First-principles data

[DFT-PBEsol] Ga3AlP4 (space group R3m), -1.6% uniaxial strain along [0001]: volume = 20.0 Å³/atom
[SCAN+rVV10] 2H-carborundum, +2.4% axial strain in the [1-100] direction: volume = 10.5 Å³/atom; vs experimental value: unstrained SiC (P63mc): volume 10.34 Å³/atom (diffraction)
[HISS] NiAs-type scandium monotelluride, +2% biaxial (11-20) strain at constant perpendicular cell length: density of states within about 0.2 eV of the Fermi level = 0.473 states/eV per atom, mean Fermi velocity = 4.933 10⁵ m/s, energy relative to the unstrained cell = 10.58 meV/atom, mean in-plane stress, positive in tension = 3.181 GPa
[r2SCAN-L] RuIr (space group P3m1) (remark: doubtful: it includes the strain energy of another functional's geometry): formation energy = 0.01 eV/atom
[DFT (LDA)] cristobalite-type germanium(IV) oxide (space group P4_12_12): calculated band gap = 3.63 eV; vs experimental value: GeO2 (rutile, P42/mnm): band gap 4.68 eV
[DFT (LDA)] orthorhombic SnGeSi4 (space group Imm2): formation energy = 0.09 eV/atom
[DFT-PBEsol] orthorhombic HfTaW (space group Imma): formation energy = -0.07 eV/atom
[PET-OMAD-S (machine-learned potential)] tetragonal MoAgPt (space group I4mm): volume = 15.5 Å³/atom
[DFT-PBEsol] V2Nb2CN (space group P3m1): formation energy = -0.72 eV/atom
[DFT-PBEsol] monoclinic BaTiAs2O8 (space group C2/m): shear modulus (Hill average) = 37.73 GPa, Young's modulus (Hill average) = 92.15 GPa, Poisson's ratio (Hill average) = 0.221, longitudinal speed of sound in a polycrystal = 4.925 km/s, transverse speed of sound in a polycrystal = 2.947 km/s
[DFT-PBEsol] tetragonal GdSnO (space group P4/nmm): calculated band gap = 0.00 eV
[DFT-r2SCAN] tetragonal MgZrZn2 (space group P4/mmm): lowest optical phonon at the zone centre (negative if imaginary) = 129.8 cm⁻¹
[DFT-r2SCAN] ZrO2 (space group P42/nmc), +2% uniaxial strain along [001]: lattice constant a = 3.594 Å, lattice constant c = 5.332 Å, density = 5.941 g/cm³, mean distance to the nearest neighbour = 2.066 Å, shortest distance from O to its first shell of neighbours = 2.066 Å, longest distance from O to its first shell of neighbours = 2.066 Å; vs experimental value: unstrained ZrO2 (tetragonal, P42/nmc): a = 5.11 Å (face-centred fluorite-type cell), density 6.1 g/cm³
[DFT-r2SCAN] monoclinic Pb2Zn2SeSTe2 (space group Pm): lowest optical phonon at the zone centre (negative if imaginary) = 34.99 cm⁻¹
[mBJ] tetragonal aluminum orthoniobate (AlNbO4) (space group I4_1md): mean electron effective mass = 3.28 m_e
[PET-OMat-S (machine-learned potential)] orthorhombic Cs3AuBr2 (space group Immm): highest zone-centre vibration of the computed cell = 73.25 cm⁻¹
[DFT-HSE06] FrK4Br5 (space group Immm): calculated smallest direct gap = 5.178 eV
[DFT-r2SCAN] wurtzite magnesium telluride, -2% axial strain in the [11-20] direction (remark: without LO-TO splitting): highest zone-center phonon frequency = 268 cm-1
[DFT-r2SCAN] NbIrPb (space group F-43m): formation energy = -0.30 eV/atom
[DFT-HSE06] monoclinic AcCuF6 (space group C2/m), at 2.5 GPa: net magnetic moment = 0.00 μB/atom
[DFT-PBEsol] trigonal SrMgZn2Al2 (space group P-3m1): formation energy = -0.18 eV/atom
[DFT-r2SCAN] monoclinic Hf2TaN3 (space group C2/m): calculated band gap = 0.00 eV
[SCAN] orthorhombic Zn3S2Se (space group Imm2) (remark: doubtful: it includes the strain energy of another functional's geometry): formation energy = -0.89 eV/atom
[DFT-PBEsol] tetragonal Sc2Se (space group I4/mmm), lattice parameters set to Sc2Te values: lowest optical phonon at the zone centre (negative if imaginary) = 97.95 cm⁻¹